Computed values

Calculations on a (001)-oriented surface of Al<sub>3</sub>Li<sub>3</sub>Se<sub>4</sub>SiTe<sub>4</sub> in P2, No. 3 with r²SCAN+rVV10 yield a γ<sub>surf</sub> of 0.66 J m⁻².

Calculations on BiLi<sub>3</sub>O<sub>6</sub>Zn<sub>2</sub> in Fddd, No. 70 with r²SCAN+rVV10 yield a calculated density of 6.36 g/cc, a formation energy with respect to competing phases of 12 meV/atom and a cohesive energy of the solid of 4.01 eV per atom.

Calculations on Ca15Sn16RuO48 in R3 with B3LYP yield a ΔH<sub>f</sub> of -2.30 eV per atom.

Calculations on ZnBe4O5 in P21 with HSE06 yield a calculated min. direct gap of 6.82 eV.

With HSE06, we obtain for Cu<sub>4</sub>SiTe<sub>4</sub> in Pnma, No. 62 a calculated energy band gap of 0.75 eV.

With r²SCAN+rVV10, we obtain for F<sub>2</sub>O<sub>3</sub>Ti<sub>2</sub> in Cmmm, No. 65 a net spin moment of 0.00 μ_B/atom.

Calculations on Bi<sub>2</sub>OSr<sub>4</sub> in I4mm, No. 107 with the study of doping limits (r²SCAN+rVV10, against HSE06's band edges) yield a p-type doping limit relative to the valence band maximum of -0.55 eV and an n-type doping limit (E<sub>CBM</sub> − E<sub>F</sub>) of -0.59 eV.

With HSE06, as a correction to r²SCAN+rVV10, we obtain for a (0001)-oriented surface of Cd<sub>2</sub>F<sub>2</sub>O in P-3m1, No. 164 an ionisation energy calculated with HSE06 of 8.33 eV and a hybrid-functional (HSE06) electron affinity at the most stable facet of 5.94 eV.

When Ti3AlC (Pm-3m) is measured, the shear modulus is 83.4 GPa (powder) and the Young's modulus is 208.9 GPa (powder). With r2SCAN, we obtain for Ti3AlC in Pm-3m a shear modulus of elasticity of 109 GPa and a Young's modulus of 266 GPa.

Calculations on a (210)-oriented surface of FeGa in Pnma, No. 62 with r2SCAN yield a γ<sub>surf</sub> of 1.13 J m⁻².

Calculations on CuGe<sub>3</sub>HfSeTa in P4/nmm, No. 129 with r2SCAN yield a shear modulus of elasticity of 81 GPa and a Young's modulus of 203 GPa.

Calculations on HgNa<sub>3</sub>O<sub>12</sub>Ru<sub>4</sub> in R3, No. 146 with r2SCAN yield an atomic volume of 12.4 Å^3/atom.

Calculations on a (111)-oriented surface of Ir<sub>4</sub>Sn<sub>5</sub> in P-4c2, No. 116 with r2SCAN (remark: perhaps lowered by a distortion) yield a γ<sub>surf</sub> of 1.37 J m⁻².

With SCAN, we obtain for Be<sub>16</sub>Mg<sub>7</sub>N<sub>15</sub> in C2/m, No. 12 a calculated density of 3.04 g/cc.

With r2SCAN, we obtain for F<sub>6</sub>SiTl<sub>2</sub> in P-3m1, No. 164 a B<sub>0</sub> of 31 GPa.

Calculations on the (131) surface of LaCoSn2 in Cmcm with r2SCAN (remark: on (131), next to Co and La) yield a r2SCAN dissociative adsorption energy of NH<sub>3</sub> (adjacent fragments) of -1.14 eV.

Calculations on B<sub>5</sub>C<sub>2</sub>N<sub>5</sub> in P2/c, No. 13 with r2SCAN yield an atomic volume of 9.4 Å^3/atom.

With r²SCAN+rVV10, we obtain for AuH<sub>3</sub>Li<sub>2</sub>Pd<sub>3</sub> in P-62m, No. 189 a calculated density of 8.65 g/cc, a formation energy with respect to competing phases of 283 meV/atom, a cohesive energy of the solid of 3.13 eV per atom and a D(E<sub>F</sub>) of 0.19 per eV per atom.

With the study of a defect (r²SCAN+rVV10, against HSE06's band edges), we obtain for Cl<sub>i</sub> in AlB<sub>2</sub>GaO<sub>6</sub> in R-3, No. 148 an E<sub>f</sub>(defect) at E<sub>F</sub> = (E<sub>V</sub> + E<sub>C</sub>)/2 for the most favorable chemical potentials of 9.69 eV and a formation energy of interstitial Cl at mid-gap, referenced to elemental Cl of 8.49 eV.

With r2SCAN, we obtain for SSc<sub>2</sub>Si<sub>2</sub>SrY<sub>2</sub> in P4/nmm, No. 129 (remark: the magnetic order is undecided) a maximum on-site magnetic moment of 0.25 μB, a spontaneous magnetization of 0.09 T, an abs(P(E<sub>F</sub>)) of 44 % and an energy by which FM order is favored over the best competing order of 0.0 meV per magnetic atom.

With r²SCAN+rVV10, we obtain for GeSc<sub>4</sub>Se<sub>3</sub> in I4/mmm, No. 139 a net spin moment of 0.00 μ_B/atom.

With HSE06, we obtain for SeTe<sub>2</sub>Tm<sub>2</sub> in R-3m, No. 166 (remark: 4f levels left out) a calculated energy band gap of 1.44 eV.

With HSE06, we obtain for KCuHfSe3 in P21/m an atomic volume of 25.3 Å^3/atom.

With r2SCAN, we obtain for Al<sub>7</sub>FMnNb<sub>8</sub>O<sub>31</sub> in P1, No. 1 a shear modulus of elasticity of 72 GPa and a Young's modulus of 190 GPa.